Simulation summary

CdLaAu2Zn2 (space group #164), +2.25% [11-20] uniaxial strain by GGA-PBEsol → V/N 20 A^3/atom
C6FI2N3O6 (space group #5) by rVV10 → V/N 16 A^3/atom
PbSi4C4Sn (space group Cm) by PET-MAD-S 1.6 (machine-learned potential) → V/N 14 A^3/atom
Mg3La3Pt2Pd (space group #189) by GGA-PBEsol → V/N 23 A^3/atom
Hf2S2SeTe (space group #6) by rVV10 → V/N 26 A^3/atom
VTl2F4 (space group I4/mmm) by r²SCAN → V/N 17 A^3/atom
Pd2Ni2GeSi (space group #99) by BEEF-vdW → V/N 14 A^3/atom
NiAg8In5 (space group Amm2), at 20 GPa by r²SCAN → V/N 16 A^3/atom
AgCu2Al4 (space group R-3m), at 4 GPa by PET-OMAD-S (machine-learned potential) → V/N 14 A^3/atom
V3Ag (space group #221), at a pressure of 5 GPa by PET-MAD-S 1.6 (machine-learned potential) → V/N 14 A^3/atom
CS2 (space group #60) by rVV10 → V/N 25 A^3/atom
PdRu (space group #164) by HSEsol → V/N 14 A^3/atom
DyGaH4F2 (space group #139) by GGA-PBEsol → V/N 15 A^3/atom
Pd5Ag2Te (space group #107) by SevenNet-0 (machine-learned potential) → V/N 17 A^3/atom
RbSeO2F (space group #11) by SevenNet-0 (machine-learned potential) → V/N 22 A^3/atom
Xe (space group #229) by r2SCAN+D3(BJ) → V/N 63 A^3/atom
Ga2Al4P3As3 (space group #6), (001) plane strained biaxially by -1.5% by GFN1-xTB (tight binding) → V/N 21 A^3/atom
RuIr4Si5 (space group #65) by PET-OMat-S (machine-learned potential) → V/N 13 A^3/atom
Fe3Ir (space group #123) by GGA-PBEsol → V/N 12 A^3/atom
SrMg2As2O8 (space group P-3) by r²SCAN → V/N 16 A^3/atom
Hf4N3 (space group R-3m), -1.5% biaxial strain in the (0001) plane by r²SCAN → V/N 13 A^3/atom
Hg7Al (space group #225) by GGA-PBEsol → V/N 22 A^3/atom
Ti2Mo5Co (space group #47) by GGA-PBEsol → V/N 15 A^3/atom
Zr4SnC2Sb (space group #187), at a pressure of 6 GPa by r²SCAN → V/N 17 A^3/atom
C4H10Se (space group #4), at a pressure of 3 GPa by HSE06+D3(BJ) → V/N 8 A^3/atom
HfTaSnTe6 (space group #156), +1.5% [1-100] uniaxial strain by rev-vdW-DF2 → V/N 30 A^3/atom
C26H17F2NO4 (space group P-1) by SevenNet-l3i5+D3(BJ) (machine-learned potential) → V/N 10 A^3/atom [experimental value: volume = 10.11 Å³/atom (173 K, diffraction)]
Ni3Au2AgSn2 (space group Amm2) by r²SCAN → V/N 16 A^3/atom
La5As4Bi (space group #139), -1% [110] uniaxial strain by GGA-PBEsol → V/N 30 A^3/atom
Nb4InGaC2 (space group #187), (0001) plane strained biaxially by -2.4% by GGA-PBEsol → V/N 14 A^3/atom
NaLiGeTeO6 (space group #146) by r²SCAN → V/N 11 A^3/atom
Nb2GaC MAX phase (space group P63/mmc), +0.5% uniaxial strain along [0001] by PET-OMAD-S (machine-learned potential) → V/N 14 A^3/atom